formula	space group	system	experimental value	functional	remark	result
BaAgSeF	P4/nmm	+1% uniaxial strain along [100]	-	DFT-HSE06	-	lowest optical phonon at the zone centre (negative if imaginary) 49.03 cm⁻¹
W3Nb	Ama2	-	-	DFT-PBEsol	-	formation energy 0.07 eV per atom
Cu2GePSr	I4mm	-	-	DFT-HSE06	-	calculated band gap 0.00 eV
BePb2S3	Immm	-	-	DFT-r2SCAN	-	lowest optical phonon at the zone centre (negative if imaginary) -273.1 cm⁻¹
SrPdF6	R-3	-	-	evGW0@PBEsol	-	calculated smallest direct gap 6.522 eV
AlLa2Sn	Amm2	-	-	TPSS	doubtful: it includes the strain energy of another functional's geometry	formation energy -0.61 eV per atom
In6O12W	R-3	-	a = 9.472, c = 8.939 Å (diffraction)	DFT-r2SCAN	-	lattice constant a 9.518 Å; lattice constant c 8.950 Å; density 7.554 g/cm³; mean distance to the nearest neighbour 2.020 Å
YGaF6	Fm-3m	-	-	SevenNet-0 (machine-learned potential)	-	longitudinal speed of sound in a polycrystal 6.582 km/s; transverse speed of sound in a polycrystal 3.346 km/s; elastic Debye temperature 432.0 K
Mg4S3Te	R3m	-	-	DFT-r2SCAN	without LO-TO splitting	highest zone-center phonon frequency 396 cm⁻¹
Mg3NiSc4	Im-3m	-	-	DFT-r2SCAN	-	density 3.088 g/cm³; mean distance to the nearest neighbour 3.007 Å; lattice constant a 6.945 Å; mean distance from Mg to its 8 nearest neighbours 3.007 Å; mean distance from Ni to its 8 nearest neighbours 3.007 Å
Ca2Ga3	Immm	-	-	DFT-PBEsol	-	longitudinal speed of sound in a polycrystal 4.463 km/s; transverse speed of sound in a polycrystal 2.567 km/s; elastic Debye temperature 300.9 K
MgSe3TeZn3	Pmm2	-	-	DFT-PBEsol	-	transverse speed of sound in a polycrystal 2.156 km/s; elastic Debye temperature 247.0 K
GaSb3Ti2	P-4m2	fixed Zr2GaSb3 cell	-	OFR2	-	density of states within about 0.2 eV of the Fermi level 0.510 states/eV per atom
RuTa2	P4/mmm	-	-	r2SCAN+SOC	-	density of states within about 0.2 eV of the Fermi level 0.768 states/eV per atom
LN-type O3SnZn	-	-	-	SCAN	doubtful: it includes the strain energy of another functional's geometry	formation energy -1.79 eV per atom
B2Nb3	P4/mbm	-	a = 6.185, c = 3.281 Å (U3Si2 type), density = 8 g/cm³ (X-ray)	DFT-PBEsol	-	lattice constant a 6.167 Å; lattice constant c 3.269 Å; density 8.025 g/cm³; mean distance to the nearest neighbour 2.217 Å
Ga2Ge3La4Si3	C2	-	-	DFT (LDA)	-	density of states within about 0.4 eV of the Fermi level 0.432 states/eV per atom
AlAuBa2	P3m1	-	-	DFT-PBEsol	-	density of states within about 0.2 eV of the Fermi level 1.136 states/eV per atom; mean Fermi velocity 2.488 10⁵ m/s; shear modulus (Hill average) 3.01 GPa; Young's modulus (Hill average) 8.50 GPa; elastic constant C11 25.98 GPa; elastic constant C12 20.96 GPa
FeSi-type MnSi	-	-	ordered moment = 0.4 μB (cubic B20, for Mn, 0 K)	DFT (LDA)	-	density of states within about 0.2 eV of the Fermi level 0.796 states/eV per atom; spin polarisation near the Fermi level -25.50 %; largest spin moment on one atom 1.157 μB
CrIrTa2	P4/mmm	at 16 GPa	-	DFT-r2SCAN	-	lowest optical phonon at the zone centre (negative if imaginary) 120.3 cm⁻¹
Rh2CdCu3	Cmmm	-	-	DFT-PBEsol	-	density of states within about 0.2 eV of the Fermi level 1.003 states/eV per atom; shear modulus (Hill average) 61.30 GPa; Young's modulus (Hill average) 165.1 GPa; Poisson's ratio (Hill average) 0.347; longitudinal speed of sound in a polycrystal 4.971 km/s; transverse speed of sound in a polycrystal 2.408 km/s
Cd3PbS3Te	P3m1	-	-	optB88-vdW	-	hole mass (harmonic mean over directions) 0.323 m_e
MoNi2Pt	I-4m2	-	-	MACE-MPA-0 (machine-learned potential)	-	elastic constant C44 136.2 GPa; Poisson's ratio (Hill average) 0.329; longitudinal speed of sound in a polycrystal 5.660 km/s; transverse speed of sound in a polycrystal 2.860 km/s; elastic Debye temperature 404.1 K
MgS2Sc	R-3m	-	-	PET-OMAD-S (machine-learned potential)	-	bulk modulus 88 GPa